Computed values

A15 Nb3Pt (Pm-3n), Ca substituting for Pt, 1 in 8
functional: HSE06
substitutional energy: 5.60 eV

Mg2Sc6O (Fm-3m)
functional: MVS
electronic density of states near the Fermi level (within about 0.2 eV): 0.873 states/eV per atom

Zn2HfO4 (Pbam)
functional: SevenNet-0 (machine-learned potential)
atomic volume: 12.1 Å³/atom

rhombohedral Sr2RhGa (No. 160)
functional: MACE-MPA-0 (machine-learned potential)
elastic stiffness constant C44: 6.97 GPa
Voigt-Reuss-Hill Poisson ratio ν_VRH: 0.323
longitudinal wave velocity of the polycrystalline aggregate: 2.928 km/s
polycrystalline shear wave velocity: 1.496 km/s
θD from the mean sound velocity: 155.6 K

MgSeO4 (Pnma), P substituting for O (site 3 of 3), 1 in 32
functional: DD-RSH-CAM
total magnetic moment per cell: 1 Bohr magnetons
largest local magnetic moment (spin contribution): 0.380 Bohr magnetons

rhombohedral MnPdTe2 (No. 160), substitutional P on the Te site (next to 3 Mn and 1 Pd), substitution level 1/14
functional: r²SCAN+rVV10
substitutional energy: 0.57 eV

Hf2SnSe6 (C2/m), sheet, 1 layer
functional: r²SCAN+D3(BJ)
EA: 5.37 eV

tetragonal CdFe2O4 (No. 141), neutral interstitial F, 28-atom simulation cell
functional: PBEsol+DMFT
maximum PM-phase persistent d-shell moment: 4.731 Bohr magnetons
largest instantaneous d-shell moment m_inst: 4.755 Bohr magnetons

Ba2TiMnSe6 (P-3m1), (10-10) surface, 12.0 Å film
functional: SevenNet-0 (machine-learned potential)
remark: not the ground state
surface formation energy: 0.17 J m⁻²

tetragonal CaIr2In7 (No. 139)
functional: MACE-MPA-0 (machine-learned potential)
remark: without LO-TO splitting
highest phonon wavenumber at q = 0 (without LO–TO splitting): 183 cm-1

ordered GaTe0.375Se0.625, substitutional As on the Se site (site 1 of 5) in a sheet, 20% As doping
functional: LDA+SOC
remark: doubtful
electron work function: 5.45 eV

hexagonal Nb2CN (No. 187)
functional: HSE06
theoretical band gap: 0.00 eV

InAl4N5 (Imm2), neutral In vacancy, 50-atom cell
functional: OFR2
theoretical width of the largest electronic gap close to EF: 1.429 eV
theoretical energy separation between the highest filled and lowest empty states: 0.699 eV
measured: Al0.8In0.2N (alloy, P63mc): band gap 4.44 eV (film, in the basal plane, 300 K, spectroscopic ellipsometry)

monoclinic Sc6Bi3Te2S (No. 12)
functional: HSE06
electronic density of states near the Fermi level (within about 0.4 eV): 0.442 states/eV per atom
maximum phonon frequency at Γ (simulation cell): 282.9 cm-1
enthalpy of mixing ΔH_mix from the R-3m end members Sc2BiTe and Sc2BiS: 13.61 meV per atom

ZnWO4 (P2/c), Sn substituting for Zn, 1 in 4
functional: HSE06
a-axis length: 4.821 angstrom
lattice parameter b: 5.884 angstrom
lattice constant c: 4.991 angstrom
average of the 6 shortest interatomic distances from the doping site: 2.346 angstrom
change in cell volume per atom: 6.822 %

tetragonal GaMoO4F(100) slab (No. 129), 6.8 Å thin film
functional: PBEsol
surface formation energy: 0.35 J m⁻²